Simulation summary

WC predicts that TiWAl6 in P4/mmm, No. 123 (-2.4% (001) biaxial strain, out-of-plane dimension fixed) has a theoretical band gap of 0.00 eV.

DFT (LDA) predicts that PbCdSeTe in R3m has a theoretical smallest direct gap of 0.923 eV.

PW91 predicts that an atomically thin sheet of Hf3VSe8 (remark: doubtful) has a work function of 5.30 eV.

DFT-r2SCAN gives ordered W0.25Mo0.75N in P6_3mc, No. 186 (biaxially strained by -1% in the (0001) plane) a density of states within about 0.4 eV of the Fermi level of 0.375 states/eV per atom, an energy relative to the unstrained cell of 3.849 meV/atom and a mean in-plane stress, positive in tension of -6.377 GPa.

DFT-PBE predicts that GaAl5P3As3 in Cm, No. 8 has a mean distance from the Ga site to its 4 nearest neighbours of 2.452 Å.

SevenNet-0 (machine-learned potential) gives TiTaNbCo9 in Amm2, No. 38 (uniaxially strained by +1% along [100]) a volume of 12.0 Å³/atom.

DFT-PBEsol gives ordered In0.5Al0.5O in P6_3/mmc, No. 194 a volume of 11.7 Å³/atom.

AM05 predicts that half-Heusler ZrPtGe in F-43m (on the lattice of TiPtGe) (remark: without LO-TO splitting) has a highest zone-center phonon of 256 cm-1.

MACE-MPA-0 (machine-learned potential) predicts that NbAl2 in P6422 (at 4.5 GPa) has a volume of 16.5 Å³/atom.

PET-MAD-S 1.6 (machine-learned potential) gives TaNbCN in P4/mmm, No. 123 a volume of 11.0 Å³/atom.

DFT-r2SCAN gives tetrataenite (NiFe) (biaxially strained by +1% in the (001) plane) a density of states within about 0.2 eV of the Fermi level of 0.596 states/eV per atom, a mean Fermi velocity of 5.012 10⁵ m/s, a spin polarisation near the Fermi level of -51.76 % and a largest spin moment on one atom of 2.874 μB. In experiments on unstrained Fe0.5Ni0.5 (alloy, Fm-3m), the ordered moment is 2.6 μB (for Fe, neutron diffraction and magnetometry).

DFT (LDA) predicts that ordered Cd0.25Zn0.75S0.75Te0.125Se0.125 in Pm, No. 6 (biaxially strained by +1% in the (100) plane) has a hole mass (harmonic mean over directions) of 0.271 m_e.

DFT-PBEsol gives WC3O8 in C2, No. 5 (external pressure of 16 GPa) a volume of 8.3 Å³/atom.

DFT (LDA) gives Ga2NP in P3m1, No. 156 (external pressure of 1.5 GPa) (remark: doubtful: the result may have an error that comes from the set-up or the analysis) a mean distance from the Ga site to its first shell of neighbours of 2.084 Å.

DFT-PBEsol predicts that ordered Ba0.5Sr0.5Zr0.5Ti0.5O3 in Pmm2, No. 25 (uniaxially strained by -0.8% along [001]) has a volume of 13.2 Å³/atom.

DFT-PBE gives Mn2NiHgAl4 in Pmmm, No. 47 a formation energy of -0.15 eV/atom.

DFT (LDA) predicts that YSc2AlN4 in P4/mmm (remark: doubtful) has an elastic constant C44 of 152.3 GPa, a Poisson's ratio (Hill average) of 0.207, a longitudinal speed of sound in a polycrystal of 9.143 km/s, a transverse speed of sound in a polycrystal of 5.554 km/s and an elastic Debye temperature of 815.4 K.

SCAN gives a sheet of HfPtS2Se2 (+3.2% biaxial strain in its plane) (remark: doubtful) an ionization potential of 6.22 eV.

GW (G0W0 from PBEsol) predicts that BaAl2ZrO6 in P4/mmm, No. 123 has a theoretical smallest direct gap of 3.665 eV.

DFT (LDA) gives monoclinic Li2MnO3 (external pressure of 9 GPa) a volume of 7.3 Å³/atom. In the lab, Li2MnO3 (C2/m) at ambient pressure shows a volume of 8.32 Å³/atom (diffraction).

WC predicts that BaPd2SbBi in Pmm2, No. 25 (biaxially strained by -1.2% in the (001) plane) has a density of states within about 0.2 eV of the Fermi level of 0.546 states/eV per atom.

DFT (LDA) gives PtNi2 in Cmcm (remark: doubtful) a magnetic moment of 0.48 μB/atom.

DFT-PBE gives La2MoN2O2 in P-6m2, No. 187 (external pressure of 5 GPa) a change in volume of -3.165 %.

DFT-PBE gives β-tin silicon a density of states within about 0.2 eV of the Fermi level of 0.356 states/eV per atom, a mean Fermi velocity of 12.65 10⁵ m/s, a shear modulus (Hill average) of 53.93 GPa, a Young's modulus (Hill average) of 138.5 GPa, an energy relative to the diamond structure of 293.6 meV/atom and a Poisson's ratio (Hill average) of 0.284. As measured, Si (Fd-3m) has a shear modulus of 65 GPa, a Young's modulus of 161 GPa (polycrystal, approximate value) and a Poisson's ratio of 0.28 (298 K).